PBE+U gives Sr2MnIn2O6 in I4/mmm, No. 139 a net magnetic moment μ of 0.00 μ_B/atom.
GGA-PBEsol predicts that MnCoPdNi in Pmmm, No. 47 has a net magnetic moment μ of 1.38 μ_B/atom.
r²SCAN predicts that MnFe2Ni9 in P-3m1 (+3% biaxial strain in the (0001) plane) has a net magnetic moment μ of 1.35 μ_B/atom.
GGA-PBEsol gives BaVO2S in Pmm2 (spins alternating (001) planes) a net magnetic moment μ of 0.00 μ_B/atom.
GGA-PBE predicts that RbCuScN2 in P-4m2, No. 115 has a net magnetic moment μ of 0.12 μ_B/atom.
DFT-LDA gives Zr4Cr3N7 in C2/m, No. 12 (uniaxial [100] strain of -3%) a net magnetic moment μ of 0.51 μ_B/atom.
r²SCAN predicts that K4FeO3 in C2/m has a net magnetic moment μ of 0.50 μ_B/atom.
LAK gives sarcopside-type Ni3P2O8 in P21/c (+2% uniaxial strain along [010]) a net magnetic moment μ of 0.46 μ_B/atom.
r²SCAN gives WVO4 in Cmmm, No. 65 (AFM, alternating (010) planes) a net magnetic moment μ of 0.00 μ_B/atom.
LAK gives TaVO4 in P21/c, No. 14 (cell parameters taken from TaNbO4) a net magnetic moment μ of 0.33 μ_B/atom.
GGA-PBEsol gives Mn2CoSn in F-43m, No. 216 a net magnetic moment μ of 1.81 μ_B/atom. Experiment gives Mn2CoSn (F-43m) a saturation moment per atom of 0.745 μB (polycrystal, 5 K, SQUID).
PBE+U gives TiVO4 in P21/m, No. 11 (-4.5% equibiaxial strain in (100)) a net magnetic moment μ of 0.17 μ_B/atom.
revPBE predicts that ordered FeSe0.5Te0.5 in P3m1, No. 156 has a net magnetic moment μ of 0.00 μ_B/atom.
GGA-PBEsol gives MnFePtNi9 in Amm2, No. 38 (uniaxial [100] strain of +4.5%) a net magnetic moment μ of 1.00 μ_B/atom.
PBE+U predicts that RbK2MnF5 in P4/mbm, No. 127 has a net magnetic moment μ of 0.56 μ_B/atom.
r²SCAN predicts that FeCoGeO4 in Pnma, No. 62 has a net magnetic moment μ of 0.00 μ_B/atom.
GGA-PBE predicts that antiperovskite Mn3GaC in Pm-3m (spins ferromagnetic) has a net magnetic moment μ of 0.77 μ_B/atom. In experiments on Mn3GaC (Pm-3m), the saturation moment per atom is 0.6622 μB (powder, in a saturating field, 4.2 K, high-field magnetisation).
revPBE predicts that MnNiAsBr in P3m1, No. 156 (at p = 16 GPa) has a net magnetic moment μ of 0.67 μ_B/atom.
HSE predicts that TiNbO4 in P-4m2, No. 115 (at p = 3 GPa) has a net magnetic moment μ of 0.17 μ_B/atom.
GGA-PBE gives Ir2NiCu3 in P-3m1, No. 164 a net magnetic moment μ of 0.19 μ_B/atom.
GGA-PBEsol gives Co3Ni3Cd2N2 in Pmmm, No. 47 (uniaxial [100] strain of +3%) a net magnetic moment μ of 0.34 μ_B/atom.
GGA-PBEsol gives CoNiCu in I4mm, No. 107 (uniaxial [110] strain of +1%) a net magnetic moment μ of 0.74 μ_B/atom.
WC predicts that CoPd3 in P63/mmc, No. 194 (at p = 4 GPa) has a net magnetic moment μ of 0.78 μ_B/atom. As measured, CoPd3 (alloy, Fm-3m) at ambient pressure has a saturation moment per atom of 0.85 μB (magnetic induction).
revPBE gives CoO in P42/mmc (on the lattice of PdO) a net magnetic moment μ of 1.17 μ_B/atom.
r²SCAN gives Mn7PbO12 in Im-3, No. 204 a net magnetic moment μ of 1.35 μ_B/atom.
GGA-PBE gives Ca2RhNiIn2 in P21/m, No. 11 a net magnetic moment μ of 0.00 μ_B/atom.
revTPSS gives BaMn2As2 (barium manganese arsenide) in I4/mmm, No. 139 a net magnetic moment μ of 0.00 μ_B/atom.
GGA-PBE gives CrMnO4 in Cmmm, No. 65 (at p = 15 GPa) a net magnetic moment μ of 0.15 μ_B/atom. Measurements on Mn0.5Cr0.5O2 (alloy, orthorhombically distorted rutile, CaCl2 type, Pnnm) at ambient pressure find a saturation moment per atom of 0.107 μB.
AM05 gives VSnS4 in Cmmm, No. 65 (at p = 0.5 GPa) a net magnetic moment μ of 0.17 μ_B/atom.
GGA-PBE gives Cr4C3N in Pm-3m, No. 221 (remark: not the ground state) a net magnetic moment μ of 0.68 μ_B/atom.
GGA-PBE predicts that HfCrN2 in Imm2 has a net magnetic moment μ of 0.51 μ_B/atom.
rev-vdW-DF2 gives Bi2CoAlO6 in Pmm2, No. 25 (-1.6% equibiaxial strain in (001)) (remark: not the ground state) a net magnetic moment μ of 0.40 μ_B/atom.